Computed values

| Formula | Symmetry | Case | Functional | Remark | Result | experimental value |
|---|---|---|---|---|---|---|
| Ba2Cu6In | P-3m1 | - | r2SCAN+D4+SOC | - | DOS within ~0.2 eV of EF 0.485 states/eV per atom | - |
| Cs2La2OSe3 | P3m1, No. 156 | - | SevenNet-l3i5 (machine-learned potential) | - | volume 32.1 Å³ per atom | - |
| Mg2Ni | I4/mcm | - | PET-OMat-S (machine-learned potential) | without LO-TO splitting | highest Γ-point phonon frequency 281 cm⁻¹ | - |
| ordered Zn0.2Cd0.2Hg0.6S0.4Te0.6 | Pm, No. 6 | - | MACE-MPA-0 (machine-learned potential) | - | formation enthalpy -0.30 eV per atom | - |
| beta-HgS | - | +3.6% uniaxial strain along [110] | AM05 | - | volume 26.5 Å³ per atom | unstrained HgS (F-43m): volume = 25.05 Å³/atom (diffraction) |
| AlFeMnW | F-43m, No. 216 | - | GGA-PBEsol | - | minimum optical phonon frequency ω_min at the Γ point (imaginary modes negative) 188.1 cm⁻¹ | - |
| CGa2NY6 | P4/mmm, No. 123 | - | GGA-PBEsol | - | computed band gap 0.00 eV | - |
| Al2InN2Sb | P3m1, No. 156 | - | r2SCAN+rVV10 | - | DOS within ~0.2 eV of EF 0.209 states/eV per atom | - |
| CrIr4PdRh2 | P-4m2, No. 115 | - | PET-OMat-S (machine-learned potential) | - | minimum optical phonon frequency ω_min at the Γ point (imaginary modes negative) 81.35 cm⁻¹ | - |
| Au6InSn | Cmmm | - | r2SCAN-L | - | DOS within ~0.2 eV of EF 0.357 states/eV per atom | - |
| Hf4InC2Sb | P-6m2 | at 2.5 GPa | r²SCAN | - | computed band gap 0.00 eV | - |
| Pt3Ga2 | P-3m1 | - | GGA-PBEsol | - | computed band gap 0.00 eV | - |